DFT results

We ran r²SCAN+rVV10 on CO2 (Cmce) (remark: doubtful) and found that its cell volume per atom is 13.5 A^3/atom. In the lab, CO2 (Pa-3) shows a volume of 14.82 Å³/atom (150 K, diffraction). When Ti7Bi (I4/mmm) (+3% biaxial strain in the (110) plane) is calculated with MACE-MPA-0 (machine-learned potential), the cell volume per atom is 18.7 A^3/atom. We ran PBEsol on SrTaNO2 (Ima2) ((001)-plane biaxial strain: -3%) and found that its cell volume per atom is 12.5 A^3/atom. When Pb2As2S3Po2 (P-3m1) is calculated with rVV10, the cell volume per atom is 27.8 A^3/atom.